SevenNet-0 (machine-learned potential) gives Pd4TiMg (Cmmm, orthorhombic) (remark: doubtful: it relaxed to a cell whose proportions differ from the given one's by over 8%) an arithmetic mean of the Voigt and Reuss shear moduli of 21.86 GPa, an isotropic Young's modulus in the Voigt–Reuss–Hill (VRH) scheme of 62.30 GPa, a νH of 0.425, a longitudinal acoustic velocity (polycrystalline average) of 4.375 km/s, a transverse acoustic velocity vT in polycrystalline form of 1.579 km/s and a Debye characteristic temperature from elastic data of 213.2 K.

SevenNet-l3i5 (machine-learned potential) gives Na2LiSbTe4 (I-4) (remark: without LO-TO splitting) an ω_max(Γ) of 285 cm^-1.

PBEsol predicts that CuPtWNb (Pmm2, orthorhombic) (at 8 GPa) has a cell volume per atom of 14 Å^3/atom.

PBEsol gives Ca2GeS4 (P21/m, monoclinic) a mh* (harmonic average over directions) of 0.598 m_e.

HSE06 predicts that SrLaRu2Ge2 (P4mm) has an average DOS within approximately ±0.2 eV of the Fermi level of 0.583 states/eV per atom, an arithmetic mean of the Voigt and Reuss shear moduli of 36.49 GPa, an isotropic Young's modulus in the Voigt–Reuss–Hill (VRH) scheme of 88.28 GPa, a stiffness matrix element C11 of 168.7 GPa, a stiffness matrix element C12 of 55.52 GPa and a stiffness matrix element C13 of 29.21 GPa.

optB88-vdW predicts that Cd3Zn2Se4Te (R3m) has a cell volume per atom of 29 Å^3/atom.

PBEsol gives CaZnIn (C2/m) an average DOS within approximately ±0.2 eV of the Fermi level of 0.403 states/eV per atom.

rVV10 gives C4H12Ag2N4O8Pt (P21/c, monoclinic) (at 1.5 GPa) a cell volume per atom of 10 Å^3/atom. As measured, C4H12Ag2N4O8Pt (P21/c) at ambient pressure has a volume of 10.39 Å³/atom (120 K, diffraction).